| Formula | Symmetry | System | Theory | Calculated band gap [eV] | expt. |
|---|---|---|---|---|---|
| AgNaRb2Se2 | P-6m2 | - | r2SCAN+rVV10 | 1.00 | - |
| LuO6SbSr2 | C2/m | - | DD-r2SCANH with spin-orbit coupling | 6.85 | - |
| Li2MgO4Si | I-42m | - | r2SCAN meta-GGA | 5.55 | - |
| BeF2 | I-4 | - | HSE06 hybrid DFT | 10.39 | - |
| RuSb2Te | Immm | - | HSE06 hybrid DFT | 0.00 | RuSb2Te (skutterudite, Im-3): band gap = 1.2 eV |
| BrCl3I2La4 | Cm | - | HSEsol | 0.69 | - |
| AuCuS | I4/mmm | without spin polarization | HSE06 hybrid DFT | 0.19 | - |
| Fe3Cr3O8 | C2/m | - | r2SCAN+U | 1.18 | - |
| LiFeSe2 | I-42d | - | r2SCAN+rVV10 | 1.10 | - |
| Mn2FeO6 | P3 | - | r2SCAN+U | 1.01 | - |
| La3N5W | I4/mcm | - | r2SCAN+rVV10 | 1.02 | - |
| Ca2TaMoO6 | P21/c | - | r2SCAN meta-GGA | 1.12 | - |
| cubic perovskite BaO3Zr | - | - | HSE06 hybrid DFT | 4.71 | band gap = 5.3 eV (cubic perovskite) |
| CsMgSe2TeY | Cmcm | - | HSE06 hybrid DFT | 2.98 | - |
| Br6Cs2GaK | Fm-3m | - | HSE06 hybrid DFT | 3.39 | - |
| BaSr2B2N4 | I4/mmm | - | r2SCAN+rVV10 | 2.43 | - |
| monoclinic AlNbO4 | C2/m | - | HSE06 hybrid DFT | 5.22 | - |
| RbAg3HgS2 | P-3m1 | - | HSE06 hybrid DFT | 0.89 | - |
| MnNiO3 | R3c | - | r2SCAN+U | 0.47 | MnNiO3 (rhombohedral, R-3): band gap = 2.2 eV (nanostructure, UV-visible absorption) |
| B5Os3Sr2 | C2 | - | r2SCAN meta-GGA | 0.00 | - |
| Li2MgS4Sn | Pmn2_1 | - | r2SCAN+rVV10 | 2.84 | - |
| CuLi3O5W | P-1 | - | r2SCAN meta-GGA | 1.35 | - |
| Na2O5Si2 | Ccc2 | - | HSE06 hybrid DFT | 6.22 | - |
| bischofite (MgCl2·6H2O) | - | - | DD-r2SCANH | 8.91 | - |
| F9PbSb | C2/c | - | HSE06 hybrid DFT | 4.38 | - |
| KS3Sb | Amm2 | - | HSE06 hybrid DFT | 0.96 | - |
| SrMg2As2 | P-3m1 | no spin | r2SCAN meta-GGA | 1.74 | - |
| F5Mn2O | P1 | - | r2SCAN+U | 0.86 | - |
| CrF6K2Li | Fm-3m | - | r2SCAN+U | 4.16 | - |
| LuOI | Pmmn | - | HSE06 hybrid DFT | 4.29 | - |
| CaN2Sn | R-3m | - | HSE06 hybrid DFT | 2.77 | band gap = 2.3 eV (UV-vis diffuse reflectance) |
| K2Se3 | Pnma | - | DD-r2SCANH with spin-orbit coupling | 2.35 | - |